Simulation summary

Crystal	Symmetry	Case	Functional	Remark	Result	experiment
MgTaC2O5	C2/m	-	r²SCAN+rVV10	-	total magnetic moment per atom 0.00 μ_B/atom	-
SrPbMgS4	I-4	-	DFT-r2SCAN	-	total magnetic moment per atom 0.00 μ_B/atom	-
cubic GeTe	Fm-3m	-	r²SCAN+rVV10	-	atomic volume 26.3 A^3/atom	volume = 27.27 Å³/atom (diffraction)
KCuTiS3	C2/m	-	DFT-r2SCAN	-	total magnetic moment per atom 0.00 μ_B/atom	-
Mg2VN3	Cc	-	DFT-r2SCAN	-	atomic volume 12.1 A^3/atom	-
Cs3CdIn8	I-4m2	-	r²SCAN+rVV10	-	transport spin polarization (negative if minority spins dominate) 0.0 %; rms electron velocity at the Fermi level 5.00 10⁵ m/s; minimum plasma energy ħω_p over all directions 0.83 eV; ρ × λ 62.0 10⁻¹⁶ Ω m²; ρλ along the best axis 44.6 10⁻¹⁶ Ω m²; ρ_0λ along the worst transport axis 279.6 10⁻¹⁶ Ω m²	-
RbB5C	P4/nmm	-	DFT-r2SCAN	without LO-TO splitting	maximum zone-center phonon frequency (no LO-TO splitting) 1188 cm-1	-
LiLaOI2	P4/nmm	temperature: 300	Boltzmann equation in PET-MAD, on a structure that the potential relaxed and DFT didn't	-	mean lattice thermal conductivity κ_L at 300 K (BTE, machine learning potential) 2.10 W/(m K); MLIP-BTE lattice thermal conductivity κ_L in the best-conducting direction at 300 K 3.11 W/(m K); average isotopically pure lattice thermal conductivity at 300 K (BTE, machine-learning potential) 2.11 W/(m K); mean frequency-normalised phonon linewidth at 300 K from MLIP-based Boltzmann transport 3.3 %; relative coherence contribution to the lattice thermal conductivity at 300 K (BTE, machine-learned potential) 4 %; MLIP-BTE ratio of four-phonon to total scattering for heat-conducting modes at T = 300 K 9 %	-
alumotantite (AlTaO4)	-	temperature: 300, grain: 10	Boltzmann equation in PBEsol	-	isotropic average of κ_ph at T = 300 K from the Peierls-Boltzmann equation at the PBEsol level 10.56 W/(m K); smallest eigenvalue of κ_lat (PBEsol, phonon BTE, T = 300 K) 6.65 W/(m K); κ_L,max/κ_L,min at 300 K from the PBEsol phonon BTE 1.95; PBEsol-BTE average phonon linewidth normalized by frequency at 300 K 1.3 %; κ_C/(κ_P + κ_C) at T = 300 K (PBEsol phonon BTE) 6 %; κ_l,avg (300 K, grain size 10 nm, BTE/PBEsol) 3.51 W/(m K)	AlTaO4 (C2/m): thermal conductivity = 3.9 W/(m K) (polycrystal, 94.5% dense, 298 K, laser flash with DSC heat capacity)
ZrAsS	P4/nmm	-	DFT-PBE	-	atomic volume 18.5 A^3/atom	-
LiCaCu4	P-6m2	-	DFT-PBE	-	minimum plasma energy ħω_p over all directions 5.20 eV; largest principal plasma frequency 5.60 eV; rms electron velocity at the Fermi level 6.09 10⁵ m/s; ρ × λ 11.4 10⁻¹⁶ Ω m²; ρλ along the best axis 10.7 10⁻¹⁶ Ω m²; ρ_0λ along the worst transport axis 11.8 10⁻¹⁶ Ω m²	-
Mg2BiI	P-3m1	-	r²SCAN+rVV10, averaged at 300 K	-	average hole effective mass 0.74 m_e	-